C6H18FeHgN4S5Sb2 (P-1): calculated and measured properties

Volume
- calculated, r2SCAN+rVV10: 11.6 Å³/atom
- lab: 11.86 Å³/atom (296 K, diffraction)